Q: What does PET-OMAD-S+D3(BJ) (machine-learned potential) give for GeSi₅N₈ (space group I4̄) (biaxially strained by +2% in the (110) plane)?
A: The volume is 10 Å³/atom.

Q: What does GGA-PBE give for CdCr₂S₄ thiospinel (biaxially strained by -1% in the (001) plane)?
A: The volume is 19 Å³/atom.
Experimentally, unstrained CdCr2S4 (Fd-3m) has a volume of 19.05 Å³/atom (diffraction).

Task: estimate the SevenNet-l3i5 (machine-learned potential) result for CdZrCSe (space group P3m1) (uniaxial strain ε = -1% along [0001]).
Answer: volume 24 Å³/atom

Task: estimate the r²SCAN result for Y₂Sc₂InN₅ (space group R3m).
Answer: volume 13 Å³/atom

Q: What does GGA-PBE give for Ag₂ZnO₂ (space group P2₁/c)?
A: The volume is 15 Å³/atom.

Task: estimate the SevenNet-0 (machine-learned potential) result for RbC₈ (space group Fddd).
Answer: volume 14 Å³/atom

Task: estimate the r²SCAN+D3(BJ) result for In₂GaSe₂S₂ (space group P3m1) (at 4 GPa).
Answer: volume 24 Å³/atom

Q: What does PBE+D3(BJ) give for Ga₄Te₃Se (space group P3m1) (biaxially strained by +1.5% in the (0001) plane)?
A: The volume is 29 Å³/atom.

Task: estimate the MACE-MPA-0+D3(BJ) (machine-learned potential) result for Ga₂Al₂SiO₈ (space group Cm) (biaxially strained by +1.5% in the (001) plane).
Answer: volume 10 Å³/atom

Task: estimate the GGA-PBE result for Ge₃Si₅C₄ (space group Pm).
Answer: volume 14 Å³/atom

Task: estimate the PBE+D3 result for GaBAs₂ (space group P3m1).
Answer: volume 18 Å³/atom

Q: What does GGA-PBE give for TbCr₂As₂ (space group Pmmn)?
A: The volume is 19 Å³/atom.

Task: estimate the r²SCAN result for Ca2WTeO8 (space group I-4).
Answer: volume 13 Å³/atom

Task: estimate the PBE+D4 result for MgCdZn₃S₅ (space group R3m).
Answer: volume 21 Å³/atom

Q: What does SevenNet-l3i5 (machine-learned potential) give for PdNiAg₂ (space group Pmmm)?
A: The volume is 16 Å³/atom.

Task: estimate the LDA result for CdI2-type HfSe₂.
Answer: volume 23 Å³/atom

Q: What does MACE-MPA-0 (machine-learned potential) give for NiCu₇ (space group Cmmm)?
A: The volume is 12 Å³/atom.

Q: What does r²SCAN give for MoS₃ (space group Pm3̄m)?
A: The volume is 25 Å³/atom.

Task: estimate the r²SCAN result for Rb₃Bi (space group Fm3̄m) (at 2 GPa).
Answer: volume 40 Å³/atom

Task: estimate the MACE-MPA-0 (machine-learned potential) result for 21R-SiC (space group R3m) (-1% uniaxial strain along [0001]).
Answer: volume 10 Å³/atom
Experimentally, unstrained SiC (P3m1) has a volume of 10.33 Å³/atom (diffraction).

Task: estimate the PET-MAD-S 1.6 (machine-learned potential) result for InSc₃O₆ (space group Cm).
Answer: volume 12 Å³/atom

Task: estimate the r²SCAN result for Zr₃Ge₃N₈ (space group R3) (biaxially strained by +1% in the (0001) plane).
Answer: volume 13 Å³/atom

Q: What does GGA-PBEsol give for SnSi4Ge11 (space group Pm) (-1% biaxial strain in the (010) plane)?
A: The volume is 22 Å³/atom.

Q: What does PET-OMat-S (machine-learned potential) give for Ba₃Mg₂Bi₃ (space group P4̄m2) (at 4.5 GPa)?
A: The volume is 34 Å³/atom.